First-principles data

Within DFT (PBEsol), Cu₂Pt₇ (space group No. 162) is found to have a bulk elastic modulus of 262 GPa.

Ir₃Co₃Cr₂ (space group No. 69) was studied in DFT (PBEsol) (remark: doubtful), where its bulk elastic modulus equals 249 GPa.

Within MACE-MPA-0 (machine-learned potential), Cu₄Ge₂Te₅Se (space group No. 1) is found to have a bulk elastic modulus of 44 GPa.

Sr2PtSn6 (space group P-3m1) was studied in DFT (PBEsol), where its bulk elastic modulus equals 54 GPa.

AlAg₃La (space group No. 107) was studied in DFT (PBEsol), where its bulk elastic modulus equals 80 GPa.

Sn₂ZnHgSb₄ (space group No. 82) was studied in GAM, where its bulk elastic modulus equals 31 GPa.

Within PET-OMat-S (machine-learned potential), RuV₂ (space group No. 164) is found to have a bulk elastic modulus of 222 GPa.

AgNb3O8 (space group Cm) was studied in MACE-MPA-0 (machine-learned potential), where its bulk elastic modulus equals 102 GPa.

Nb₆TeSe (space group No. 200) was studied in PET-OMAD-S (machine-learned potential), where its bulk elastic modulus equals 168 GPa.

Pt₄NiCo₂Mn (space group No. 42) was studied in MACE-MPA-0 (machine-learned potential), where its bulk elastic modulus equals 205 GPa.

Within DFT (PBEsol), InSc₂YN₄ (space group No. 10) is found to have a bulk elastic modulus of 190 GPa.

Within PET-OMAD-S (machine-learned potential), CuGeSiP₃ (space group No. 8) is found to have a bulk elastic modulus of 94 GPa.

Within DFT (r2SCAN), InZnRhIr (space group No. 215) is found to have a bulk elastic modulus of 199 GPa.

Within PET-OMat-S (machine-learned potential), Ta₂Te₃ (space group No. 11) (remark: doubtful: it relaxed to a cell whose proportions differ from the given one's by over 8%) is found to have a bulk elastic modulus of 17 GPa.

Within rev-vdW-DF2, BeS (space group No. 164) is found to have a bulk elastic modulus of 43 GPa. In the lab, BeS (F-43m) shows a bulk modulus of 105 GPa.

Within DFT (r2SCAN), AgSnSiP3 (space group P1) is found to have a bulk elastic modulus of 77 GPa.

AgPdV₂ (space group No. 12) was studied in DFT (r2SCAN), where its bulk elastic modulus equals 185 GPa.

Within PET-OMat-S (machine-learned potential), Ir₃Ru₂NiBa₃As₆ (space group No. 22) is found to have a bulk elastic modulus of 76 GPa.

Bi₂AuY (space group No. 129) was studied in DFT (PBEsol), where its bulk elastic modulus equals 71 GPa.

Hf3Ti2TaN6 (space group C2/m) was studied in DFT (PBEsol), where its bulk elastic modulus equals 294 GPa.

Within SOGGA, Cd₂Mg₂TeS₃ (space group No. 8) is found to have a bulk elastic modulus of 53 GPa.

Within PET-OMat-S (machine-learned potential), MgBeCd2Te4 (space group Cm) is found to have a bulk elastic modulus of 38 GPa.

CaOCl (space group No. 12) was studied in MACE-MPA-0+D3(BJ) (machine-learned potential), where its bulk elastic modulus equals 38 GPa.

Ni₃Pt₂Co₂ (space group No. 160) was studied in SevenNet-l3i5 (machine-learned potential), where its bulk elastic modulus equals 204 GPa.

GaZnAgSe₃ (space group No. 8) was studied in SevenNet-0 (machine-learned potential), where its bulk elastic modulus equals 49 GPa.

CuScSe₂ (space group No. 156) was studied in MACE-MPA-0 (machine-learned potential), where its bulk elastic modulus equals 66 GPa.

Al₂Mn₂SiGe (space group No. 74) was studied in PET-OMat-S (machine-learned potential), where its bulk elastic modulus equals 128 GPa.

Within PET-MAD-S 1.6 (machine-learned potential), Al₃MgSrSi (space group No. 156) is found to have a bulk elastic modulus of 46 GPa.

Within PET-MAD-S 1.6 (machine-learned potential), PdLiRbF₆ (space group No. 149) is found to have a bulk elastic modulus of 29 GPa.

Within GFN1-xTB (tight binding), TiVN2 (space group P4/mmm) is found to have a bulk elastic modulus of 208 GPa.

Within PET-OMat-S (machine-learned potential), Al₃RhMg₂ (space group No. 194) is found to have a bulk elastic modulus of 93 GPa.

In₃AlZn₄N₄O₄ (space group No. 1) was studied in MACE-MPA-0 (machine-learned potential), where its bulk elastic modulus equals 110 GPa.